First-principles data

crystal; symmetry; case; method; remark; result; experiment
CaLu2O4; No. 227; -; r²SCAN; -; V/N 14.9 Å^3/atom; CaLu2O4 (Pnma): volume 13.29 Å³/atom (diffraction)
CaCdO2; I41/amd; (001) surface; r²SCAN; -; E_surf 0.79 J/m²; -
Ni2PtGa3; Cmmm; (001) surface, no spin; r²SCAN; -; E_surf 1.38 J/m²; -
TaMoAu; No. 12; -; r²SCAN; -; bulk modulus K 201 GPa; -
YSb4I15; No. 2; -; r2SCAN+D3; -; V/N 42.0 Å^3/atom; -
Tc3GeAs6; R-3m; -; r2SCAN+rVV10; -; bulk modulus K 167 GPa; -
TiPtGa(0001) slab; No. 194; -; r²SCAN; on (0001), C next to Ti, H to Pt; dissociative chemisorption energy of CH4 with fragments on neighbouring sites at the r²SCAN level 0.18 eV; -
Cs2Rb3Na2Ag8V5O20; No. 23; -; r2SCAN+rVV10; -; effective mass of electrons 1.42 m0; -
BiIr2O6; No. 162; -; HSE06; -; theoretical energy gap 0.76 eV; -
Co16Al15B; No. 225; -; r²SCAN; -; ΔHf -0.47 eV per atom; -
LaSb; P63/mmc; (21-30) surface; r2SCAN+rVV10; -; E_surf 0.27 J/m²; -
SrSiN2; No. 14; -; r2SCAN+rVV10; -; "mass density 4.38 g/cc; energy relative to competing phases -93 meV atom⁻¹; cohesive energy of the solid 5.55 eV per atom"; -
NaLi2Gd2AlSi2O8F4; No. 73; -; HSE06; the magnetic order is undecided; "maximum atomic magnetic moment μ_max 6.87 μB; saturation magnetisation μ_0M_s 0.00 T; lowest energy among non-FM spin configurations, referenced to FM 0.0 meV per magnetic atom"; -
Ba7HgTe7; P4/nmm; -; r²SCAN; -; "mass density 5.30 g/cc; energy relative to competing phases 22 meV atom⁻¹; cohesive energy of the solid 3.99 eV per atom"; -
BeMoO4; I-4; -; r2SCAN+rVV10; -; ΔHf -2.35 eV per atom; -
AgPaO3; No. 167; Va_O^0, O-rich; r²SCAN; -; formation energy E_f 4.53 eV; -
Yb4SiTe2; I-42d; (112) surface; r²SCAN; may be polar; E_surf 0.71 J/m²; -
NaY2O2; No. 139; -; r2SCAN+rVV10; -; "modulus of rigidity (G) 20 GPa; elastic modulus 48 GPa"; -
CaGe2O5; Pbca; -; HSE06; -; theoretical energy gap 4.34 eV; -
tau-boride Co21Al2B6(100) slab; -; -; RPBE; -; E_surf 2.31 J/m²; -
K2W2O7; No. 14; -; r²SCAN; -; V/N 14.6 Å^3/atom; volume 14.36 Å³/atom (diffraction)
Ca2GeS4; Pnma; -; the study of doping limits (r2SCAN, against HSE06's band edges); -; "p-type Fermi-level pinning energy above the valence-band maximum 0.39 eV; n-type doping limit below the conduction band minimum 0.63 eV"; -
CuTaO3; No. 167; -; r2SCAN+U+rVV10; -; "modulus of rigidity (G) 84 GPa; elastic modulus 225 GPa"; -
Ni4Ga3Ge4; R-3; -; r²SCAN; -; ΔHf -0.23 eV per atom; -
LiPaO3; C2221; (130) surface; r2SCAN+rVV10; -; ionization energy 6.22 eV; -
Na2ZnSi5; I-42d; -; HSE06; -; theoretical energy gap 0.84 eV; -
Ca3Cu4Si2; No. 65; -; PBEsol; -; "mass density 4.12 g/cc; energy relative to competing phases 104 meV atom⁻¹; total DOS at the Fermi energy 0.48 per eV per atom"; -
BaSiO3; No. 166; -; HSE06; -; theoretical minimum vertical gap between the valence and conduction bands 5.59 eV; -
Ni5Zn4Si2(100) slab; No. 71; slab: large; learned potential, on a structure that it relaxed and DFT didn't; -; "COOH adsorption energy from a machine learning potential (structure relaxed with that potential, not DFT) -0.94 eV; HCOO adsorption energy from a machine learning potential (structure relaxed with that potential, not DFT) -1.58 eV; adsorption energy of COOH relative to that of HCOO from a machine-learned interatomic potential (geometry optimized with the potential, not with DFT) 0.64 eV"; -
Os3Sb2S4; No. 14; -; r2SCAN+rVV10; -; bulk modulus K 152 GPa; -
LiNd3SiS7; No. 173; -; DD-r2SCANH; 4f levels left out; theoretical energy gap 3.12 eV; -
MgIn4Sn2Te5I4; P3m1; -; r2SCAN+rVV10; -; V/N 36.0 Å^3/atom; -